Calculated properties

Compound	Space group	Theory	Result	experiment
hexagonal K3NaO9Os2	P63/mmc, #194	DFT (r2SCAN)	volume 15 Å³ per atom	volume = 14.87 Å³/atom (293 K, diffraction)
cubic anhydrous zinc sulfate (ZnSO4)	P-43n, #218	DFT (r2SCAN)	volume 19 Å³ per atom	ZnSO4 (Pnma): volume = 11.48 Å³/atom (diffraction)
monoclinic AsGeRhTc	P21/m, #11	DFT (r2SCAN)	density 9.49 g/cm³; cohesive energy 4.96 eV/atom; states at Fermi level 0.615 per eV per atom	-
rhombohedral manganese uranate (MnUO4)	R-3m, #166	r2SCAN+rVV10	net magnetic moment 0.0 μB per atom	-
monoclinic Ac2O6TiZr	P21/c, #14	DFT (r2SCAN)	density 8.11 g/cm³; energy above competing phases 65 meV/atom; cohesive energy 6.93 eV/atom; states at Fermi level 0.04 per eV per atom	-
EuMg2	P63/mmc	DFT-PBE	shear modulus 19 GPa; Young's modulus 45 GPa	-
hexagonal KO6P2Sc	P63/mmc, #194	DD-r2SCANH	excess of the least direct gap over the band gap by DD-r2SCANH 0.19 eV	-
NaZnAs	P4/nmm	DFT-PBE	theoretical least direct gap 0.36 eV	-
KMnGa2O5	C2/m	r2SCAN+U	volume 13 Å³ per atom	-
trigonal Al2BaBe2HfO8	P-3, #147	hybrid DFT (HSE06)	theoretical band gap 6.1 eV	-
MgTi2VPd2	P4/mmm	DFT (r2SCAN)	bulk modulus 122 GPa	-
cubic CCe3Tl	Pm-3m, #221	DFT (r2SCAN)	volume 26 Å³ per atom	-
monoclinic Cl5Li4Na	C2/m, #12	DFT (r2SCAN)	volume 18 Å³ per atom	-
tetragonal CaOsSi	P4/nmm, #129	DFT (r2SCAN)	volume 20 Å³ per atom	-
triclinic Lu4O12Sn3	P-1, #2	DFT (r2SCAN)	formation energy -2.9 eV per atom	-
orthorhombic CaIn4Ir	Pmma, #51	DFT (r2SCAN)	density 8.26 g/cm³; energy above competing phases -19 meV/atom; cohesive energy 3.60 eV/atom; states at Fermi level 0.21 per eV per atom	-